| formula | space group | system | theory | remark | result | observed |
|---|---|---|---|---|---|---|
| CdZnSiO4 | Imma | - | SevenNet-0 (machine-learned potential) | - | minimum optical phonon frequency ω_min at the Γ point (imaginary modes negative) -28.32 cm-1 | - |
| SnGe₃S₄ | Pm | - | GW (G0W0@PBE) | - | calculated smallest direct gap 1.562 eV | Ge0.75Sn0.25S (Pnma): smallest direct gap = 1.43 eV (nanostructure, diffuse reflectance) |
| Zr₂NbN₃ | P3̄m1 | +3.6% (112̄0) biaxial strain | DFT-PBE | - | average DOS within approximately ±0.2 eV of the Fermi level 0.407 states/eV per atom; strain energy per atom 43.35 meV/atom; average in-plane stress (tensile positive) 15.89 GPa | - |
| tetragonal zirconia | - | -1.5% axial strain in the [001] direction | DFT-PBEsol | - | minimum optical phonon frequency ω_min at the Γ point (imaginary modes negative) 132.6 cm-1 | - |
| Sb₄S₃Se₃ | P2₁/m | -0.5% (001) biaxial strain | DFT-HSE06 | - | calculated smallest direct gap 1.551 eV | Sb4S3Se3 (alloy, Pnma): band gap = 1.33 eV (nanostructure, optical absorption) |
| WSi₂ (tungsten disilicide) | P6/mmm | - | MACE-MPA-0 (machine-learned potential) | - | cell volume per atom 13.8 A^3/atom | WSi2 (I4/mmm): volume = 13.48 Å³/atom (diffraction) |
| ZrTi₅N₆ | C2/m | - | SevenNet-0 (machine-learned potential) | - | cell volume per atom 10.0 A^3/atom | - |
| PAsO₄ | Pnma | - | GLLB-SC | - | hole effective mass (harmonic mean over directions) 2.322 mₑ | - |
| Al2WMo | C2/m | +1% biaxial strain in the (001) plane | DFT-PBE | - | average DOS within approximately ±0.2 eV of the Fermi level 0.521 states/eV per atom; mean carrier speed at the Fermi energy 6.211 10⁵ m/s | - |
| Zr₂HfCN₂ | P3m1 | using the Ti₂HfCN₂ cell parameters | TPSS | - | average DOS within approximately ±0.2 eV of the Fermi level 0.246 states/eV per atom | - |
| BaLaCuBO₅ | P4bm | applied [001]–[100] shear of +3% | DFT-r2SCAN | - | average distance from each atom to its closest neighbor 1.853 angstrom; minimum first-shell coordination distance d_min of O 1.381 angstrom; maximum distance from O to its first-shell neighbors 1.984 angstrom | - |
| ScCu₂InO₄ | P3̄m1 | - | DFT-PBE | - | calculated smallest direct gap 0.970 eV | - |
| Co₃Pt₃PdZn | P4mm | - | MACE-MPA-0 (machine-learned potential) | - | bulk modulus 213 GPa | - |
| CaZrSi₂ | Amm2 | - | DFT-PBEsol | - | cell volume per atom 19.5 A^3/atom | - |
| TiSi₃C₄ | P3m1 | - | GFN1-xTB (tight binding) | - | cell volume per atom 11.3 A^3/atom | - |
| PbBi₂ZrO₆ | R3 | - | MACE-MPA-0+D3(BJ) (machine-learned potential) | - | minimum optical phonon frequency ω_min at the Γ point (imaginary modes negative) 70.74 cm-1 | - |
| Pb₄S₃Se | Cmmm | - | DFT-PBE | - | cell volume per atom 27.8 A^3/atom | - |
| Hf₂ZrNbS₈ | P3̄m1 | -2% (0001) biaxial strain | PBE+D3(BJ) | - | calculated band gap Eg 0.00 eV | - |
| Ru₄PtNi₃ | P4/mmm | - | PET-OMat-S (machine-learned potential) | - | bulk modulus 248 GPa | - |
| AlNbO4 | Cmmm | - | MACE-MPA-0 (machine-learned potential) | without LO-TO splitting | highest optical phonon frequency at Γ 781 cm-1 | - |
| ScInAlN₃ | Cm | -2.4% (001) biaxial strain | PET-MAD-S 1.6+D3(BJ) (machine-learned potential) | - | strain energy per atom 16.72 meV/atom; average in-plane stress (tensile positive) -10.69 GPa | - |
| Hf₂Ta₂NbC₅ | R3̄m | -2% (0001) biaxial strain | DFT-PBE | - | cell volume per atom 11.2 A^3/atom | - |
| NiAu | P-6m2 | - | DFT-PBEsol | - | calculated band gap Eg 0.00 eV | - |
| Ru₂GeSi | P2₁ | -1.6% axial strain in the [010] direction | HSE06@PBE | doubtful: the step to a band edge, which was taken from another method's bands, may not hold here | calculated smallest direct gap 0.285 eV | unstrained RuSi0.5Ge0.5 (alloy, P213): band gap = 0.2 eV (electrical transport) |